Formula & Space group & Case & Theory & Result & experimental value \\
\hline
Mg2Zn3Se4Te & R3m & (11-20) surface, 6.2 Å film & DFT (r2SCAN) & ionization energy 5.99 eV & - \\
NaScAs2O7 & C2 & - & BEEF-vdW & mean electron effective mass 0.57 m_e & - \\
AgMg$_2$BaSi & I4mm & - & hybrid DFT (HSE06) & density of states within about 0.2 eV of the Fermi level 0.376 states/eV per atom & - \\
PdNi5 & P-62m & Co substituting for Ni (next to 9 Ni and 3 Pd), 1 in 30 & DFT-PBEsol & density of states within about 0.4 eV of the Fermi level 1.564 states/eV per atom; spin polarisation near the Fermi level -72.12 %; net spin moment of the cell 23.75 μB; largest spin moment on one atom 1.907 μB & - \\
SnGaAu$_4$Sb$_2$(100) slab & I4/mmm & 8.4 Å slab & HISS & theoretical band gap 0.00 eV & - \\
Ti2MnFePt2Al2 & P-4m2 & Ru substituting for Fe, 1 in 4 & DFT (r2SCAN) & substitution energy -0.97 eV & - \\
Cd$_5$Se$_2$Te$_3$ & Imm2 & - & hybrid DFT (HSE06) & theoretical widest gap near the Fermi level 1.306 eV; theoretical gap between filled and empty levels 1.306 eV & CdSe0.4Te0.6 (alloy): band gap = 1.32 eV (minimum of gap versus composition) \\
NbO(110) slab & Pm-3m & 9.9 Å slab & DFT-PBEsol & theoretical band gap 0.00 eV & bulk NbO (Pm-3m): band gap = 0 eV (a metal, no gap) \\